Calculated properties

r2SCAN gives triclinic Rh3Al2Pt22 (space group P1, No. 1) (small pair separation) (remark: doubtful: the reference from which the result counts may be unsound) an interaction energy of the pair (negative for attraction) of 0.201 eV.
LDA gives neutral O at an interstitial site in monoclinic Cs3IrF6 (space group C2/m, No. 12) (30-atom simulation cell, with respect to the elemental phases) (remark: doubtful: it includes the strain energy of another functional's geometry) a defect formation energy of -1.22 eV.
PBEsol predicts that a neutral Ce vacancy defect (14-fold site) in rhombohedral Ce5Fe2B6 (space group R-3m, No. 166) (52-atom simulation cell, with respect to the elemental phases) (remark: doubtful: this method may have relaxed the cell to another structure than the given one) has a defect formation energy of 2.66 eV.
r2SCAN predicts that Ga4Al2PSb5 (space group R3) has an energy of formation of -0.24 eV/atom.
r2SCAN+D3(BJ) gives an isolated sheet of monoclinic BiSb3Te6 (space group Pm, No. 6) (1-layer) a cleavage energy of 0.30 J/m2.
HSE06 predicts that a Ti-on-Bi substitution in rhombohedral GeBi2Se4 (space group R-3m, No. 166) (substituted fraction x = 1/8) has a calculated gap between filled and empty levels of 0.676 eV, a net spin moment of the cell of 1 μB and a largest spin moment on one atom of 0.927 μB.
r2SCAN predicts that the (11-20) facet of rhombohedral Ti3InS6 (space group R-3, No. 148) (11.6 Å slab) has a work function of 5.16 eV.
HSE12s gives the (010) facet of monoclinic Sr2AgAl (space group P2_1/m, No. 11) (11.6 Å slab) a density of states within about 0.2 eV of the Fermi level of 0.542 states/eV per atom.
HSE06 gives Y substituting for Sr in tetragonal SrTiO3 (space group I4/mcm) (1 in 8) a calculated widest gap near the Fermi level of 3.484 eV and a calculated gap between filled and empty levels of 0.000 eV. Measurements on undoped SrTiO3 (I4/mcm) find a band gap of 3.2 eV (single crystal, 4.2 K, spectroscopic ellipsometry).
N12-SX gives the (11-20) facet of trigonal Na2CdSTe (space group P3m1, No. 156) (6.8 Å slab) an electron affinity of 2.58 eV.
rev-vdW-DF2 gives a neutral Nb-on-Mo antisite in rhombohedral NbMoSe4 (space group R3m, No. 160) (supercell size: 24 atoms) a density of states within about 0.4 eV of the Fermi level of 0.564 states/eV per atom.
SevenNet-0 (machine-learned potential) gives trigonal Mg3Pd4Al2 (space group P-3m1, No. 164) a lowest optical phonon at the zone centre (negative if imaginary) of 53.05 cm⁻¹.
PET-MAD-S 1.6 (machine-learned potential) gives the (110) facet of monoclinic IrAsTe (space group P2_1/c, No. 14) (13.1 Å slab) a surface energy of 1.43 J/m2.
HSE06 gives rhombohedral Mg2Pb2SnS5 (space group R3m, No. 160) a lattice constant a of 3.966 Å, a lattice constant c of 49.65 Å, a density of 5.465 g/cm³, a mean distance to the nearest neighbour of 2.770 Å and a shortest distance between two atoms of 2.673 Å.
r2SCAN predicts that the (010) surface of TaVGe (space group Pnma) (5.1 Å film) has a density of states within about 0.2 eV of the Fermi level of 0.604 states/eV per atom, a spin polarisation near the Fermi level of 34.09 % and a largest spin moment on one atom of 1.974 μB.
HISS gives a Bi-on-Mo substitution (site 2 of 2) in orthorhombic ZrMo2ReS8 (space group Pmm2, No. 25) (substituted fraction x = 1/4) a density of states within about 0.4 eV of the Fermi level of 0.212 states/eV per atom.
SevenNet-0 (machine-learned potential) predicts that Ga5PAs2Sb2 (space group I-4m2) has an elastic constant C44 of 21.69 GPa, a Poisson's ratio (Hill average) of 0.328, a Vickers hardness (empirical estimate) of 2.917 GPa, a longitudinal speed of sound in a polycrystal of 3.861 km/s, a transverse speed of sound in a polycrystal of 1.952 km/s and an elastic Debye temperature of 221.9 K.
PBEsol predicts that a neutral S-on-Se antisite (site 3 of 4) in a sheet of Sn3GeS4Se4 (36-atom cell) has an electron affinity of 5.47 eV.
rVV10 predicts that an isolated sheet of monoclinic VSn3S3Se5 (space group Pm, No. 6) (2 monolayers) has a mean distance to the nearest neighbour of 2.587 Å, a height between the outermost atoms of 9.512 Å and a mean spacing of the layers of 6.022 Å.
SevenNet-0 (machine-learned potential) gives Hf3Co2Ge3 (space group Cmcm) an energy of formation of -0.69 eV/atom.
mTASK gives the (110) surface of Hf2FePtSb2 (space group I-42d) (10.9 Å film) an electron affinity of 3.24 eV.
MS-B86bl gives rhombohedral Cs3TeO3F3 (space group R3, No. 146) a calculated widest gap near the Fermi level of 3.536 eV and a calculated gap between filled and empty levels of 3.536 eV.
PBEsol predicts that the (100) facet of tetragonal Fe4Ni5 (space group I4/mmm, No. 139) (7.5 Å slab) has a work function of 4.41 eV.
TM predicts that a neutral Ba vacancy defect (site 1 of 3) in rhombohedral LiBa5Nb4O15 (space group R-3m, No. 166) (supercell size: 25 atoms) has a density of states within about 0.4 eV of the Fermi level of 0.423 states/eV per atom.
LDA gives a neutral Sb vacancy (7-fold site) in Ba7Sb4O (space group C2/m) (36-atom cell) a calculated widest gap near the Fermi level of 0.464 eV and a calculated gap between filled and empty levels of 0.000 eV.
PET-OMat-S (machine-learned potential) predicts that Cs2SeCl6 (space group Fm-3m) has a volume of 33.6 Å³/atom. Measurements on it find a volume of 30.00 Å³/atom (diffraction).
r2SCAN predicts that a neutral Rh vacancy defect (site 1 of 2) in rhombohedral MgRh2BiO6 (space group R3, No. 146) (supercell size: 40 atoms) (remark: doubtful: the average over energy may be far from the value at the Fermi level itself, and can even change the other way) has a density of states within about 0.4 eV of the Fermi level of 0.246 states/eV per atom.
r2SCAN gives the (101) surface of Y2ScGe2 (space group P4/mbm) (9.1 Å film) a calculated band gap of 0.00 eV.
PET-OMat-S (machine-learned potential) gives cubic YScIr6B (space group F-43m, No. 216) a volume of 15.1 Å³/atom.
TASK predicts that the (100) facet of tetragonal CaTi2Ir2 (space group I4/mmm, No. 139) (8.4 Å slab) has a density of states within about 0.2 eV of the Fermi level of 0.804 states/eV per atom.
BLYP predicts that the (110) facet of monoclinic Ca3Al2Ge4 (space group C2/m, No. 12) (11.5 Å slab) has a calculated band gap of 0.00 eV.
PET-OMat-S (machine-learned potential) predicts that a neutral Ge-on-Te antisite (site 1 of 5) in trigonal Sn4Ge2STe5 (space group P3m1, No. 156) (36-atom simulation cell, with respect to the elemental phases) (remark: doubtful: the cells may differ in a second way, such as a distortion that only some of them made, so their differences needn't come from the stated change) has a defect formation energy of 1.00 eV.